DFT results

Task: estimate the r²SCAN+rVV10 result for Pb2TiNbO6 in No. 25.
Answer: near-Fermi-level density of states (DOS, window half-width ≈ 0.2 eV) 0.249 states/eV per atom

Q: What does GW (G0W0 from PBE) give for layered hexagonal aluminium nitride (+2.4% uniaxial strain along [0001])?
A: The computed band-gap energy is 4.54 eV.
As measured, unstrained AlN (2H, P63mc) has a band gap of 6.2 eV (300 K).

Q: What does GGA-PBE give for Si3CO8 in No. 5?
A: The D_calc is 2.534 g/cc, the ⟨dNN⟩ is 1.529 Å, the lattice constant a is 6.665 Å, the b-axis length is 6.660 Å, the length of lattice vector c is 6.622 Å and the β angle of the conventional unit cell is 90.29 degrees.

Q: What does GGA-PBE give for MgSiO3 (magnesium metasilicate) in No. 161 (+3% uniaxial strain along [0001], other dimensions held)?
A: The lowest zone-centre optic mode frequency (negative when imaginary) is 269.7 1/cm, the average electronic part of the relative permittivity is 3.421, the zero-frequency electronic refractive index (directional average) is 1.849 and the ne − no is 0.032.
Experimentally, unstrained MgSiO3 (Pbca) has an electronic permittivity of 2.76 (along a, 60 K, polarised infrared reflectance). Experimentally, unstrained MgSiO3 (clinoenstatite) has a refractive index of 1.66 (at 589 nm, single value). Experimentally, unstrained MgSiO3 (enstatite, Pbca) has a size of the birefringence of 0.01 (at 589 nm).

Q: What does PET-OMat-S (machine-learned potential) give for CoPtMnNi in No. 99 (remark: doubtful: it relaxed to a cell whose proportions differ from the given one's by over 8%)?
A: The cell volume per atom is 12.6 Å^3/atom.

Q: What does mBJ give for chalcopyrite-type zinc germanium diphosphide?
A: The electron band mass is 0.40 m₀.

Q: What does GGA-PBE give for ZrSi2O6 in No. 21 (+2% uniaxial strain along [100])?
A: The lattice constant a is 5.315 Å, the b-axis length is 9.942 Å, the length of lattice vector c is 5.978 Å, the D_calc is 2.559 g/cc, the ⟨dNN⟩ is 1.670 Å and the smallest first-neighbour distance of oxygen is 1.633 Å.

Task: estimate the rSCAN result for TaSi5C3Ge3 in No. 156.
Answer: near-Fermi-level density of states (DOS, window half-width ≈ 0.4 eV) 0.297 states/eV per atom

Q: What does GGA-PBE give for BaSrTi2O6 (BST 50/50) in No. 6 (at 6 GPa)?
A: The computed band-gap energy is 2.02 eV.
Experiment gives Ba0.5Sr0.5TiO3 (alloy, Pm-3m) an optical gap of 3.96 eV (film).

Q: What does PET-MAD-S 1.6 (machine-learned potential) give for CaAgAs in No. 189 (+0.8% biaxial strain in the (0001) plane) (remark: without LO-TO splitting)?
A: The highest-frequency Γ mode without LO–TO splitting is 234 1/cm.

Q: What does GGA-PBE give for In2AlGaO6 in R3 (-3% biaxial strain in the (0001) plane, other dimensions held)?
A: The electron band mass is 0.25 m₀.

Task: estimate the HSE06 hybrid DFT result for a sheet of WHfS4 (on the lattice of WMoS4).
Answer: computed band-gap energy 0.00 eV